First-principles data

DFT (r2SCAN) gives ZnSiPSb [No. 9] (-1.5% biaxial strain in the (001) plane) a longest distance from Si to its first shell of neighbours of 2.564 Å and a strain normal to the (001) plane of 1.389 %.

HSEsol gives YHfIr2Al [No. 119] a volume of 19.2 Å³/atom.

PBEsol+D3 gives Cd2Pb2SSe2Te [No. 38] (remark: doubtful: it includes the strain energy of another functional's geometry) a formation energy of -0.34 eV/atom.

M06-SX predicts that ZrTaPt [No. 129] has a density of states within about 0.2 eV of the Fermi level of 0.299 states/eV per atom.

DFT (r2SCAN) gives Al2BAs3 [P3m1] (-0.5% uniaxial strain along [0001]) a volume of 19.8 Å³/atom.

DFT (r2SCAN) gives RbPN2 [No. 140] a static dielectric constant of 5.8.

DFT-PBEsol gives Be2SnSiP4 [No. 82] (remark: doubtful) a static dielectric constant of 12.3.

HISS gives Fr2BaSrF6 [Fm-3m] (-2% biaxial strain in the (111) plane) a theoretical smallest direct gap of 8.350 eV, an energy relative to the unstrained cell of 0.992 meV/atom and a mean in-plane stress, positive in tension of -0.509 GPa.

DFT-PBEsol predicts that SrAuZn2Sn [No. 107] has a resistivity times mean free path, ρλ (along c) of 13.32 10⁻¹⁶ Ω m².

sX-LDA predicts that In4P3As [No. 25] has a theoretical smallest direct gap of 0.781 eV.

BEEF-vdW gives 1T-TaSe2 [P-3m1] (-1.6% uniaxial strain along [11-20]) a volume of 23.4 Å³/atom. Measurements on unstrained TaSe2 (P63/mmc) find a volume of 21.67 Å³/atom (diffraction).

SevenNet-l3i5 (machine-learned potential) predicts that GaAl3Sb3As [Pmm2] (+1.5% biaxial strain in the (100) plane) (remark: without LO-TO splitting) has a highest zone-center phonon frequency of 291 cm-1.

HSE06+D3(BJ) predicts that AlAsSe3 [No. 12] has a mean electron effective mass of 0.27 m_e.

PET-OMat-S (machine-learned potential) predicts that V2MoCr [No. 216] has a volume of 13.5 Å³/atom.

PET-MAD-S 1.6 (machine-learned potential) gives InZrAg [P63/mmc] a formation energy of -0.26 eV/atom.

hybrid DFT (HSE06) predicts that Ti3Mo2Cu [No. 123] has a formation energy of -0.05 eV/atom.